DFT results

With rVV10, we obtain for trigonal PtS2 (P-3m1) (+2% (0001) biaxial strain, out-of-plane dimension fixed) a minimum optical phonon frequency ω_min at the Γ point (imaginary modes negative) of 263.7 cm⁻¹.

With revPBE+D3(BJ), we obtain for trigonal GaAl2As3 (P3m1) a directionally averaged hole effective mass (harmonic mean) of 0.190 m₀.

In experiments on unstrained CuInO2 (3-layer polytype, R-3m), the highest zone-centre phonon is 678 cm⁻¹ (powder, Raman). With LDA, we obtain for 2H-CuInO2 (P63/mmc) (-3.6% (0001) biaxial strain) (remark: without LO-TO splitting) a maximum zone-center phonon frequency (no LO-TO splitting) of 745 cm⁻¹.

Calculations on monoclinic Mo3Ru3P2 (Pm) (pressure: 2 GPa) with PET-MAD-S 1.6 (machine-learned potential) yield a volume per atom of 14.1 Å³ per atom.

Calculations on cubic GaN (Fm-3m) (using the ScN cell parameters) with GGA-PBE (remark: doubtful) yield a DOS within ~0.2 eV of E_F of 0.093 states/eV per atom.

With GGA-PBEsol, we obtain for L12 ZnPt3 (Pm-3m) a ΔE_f of -0.32 eV per atom.

With r²SCAN, we obtain for monoclinic PtNi3Ge4 (Pm) (-0.5% (100) biaxial strain) a DOS within ~0.2 eV of E_F of 0.324 states/eV per atom.

With GGA-PBE, we obtain for tetragonal AgBiO2 (P4mm) a volumetric mass density of 8.820 g/cm³, an average nearest-neighbour interatomic distance of 2.288 Å, a lattice constant a of 4.086 Å and a mean distance d_avg of the 4 nearest atoms from the Ag site of 2.345 Å.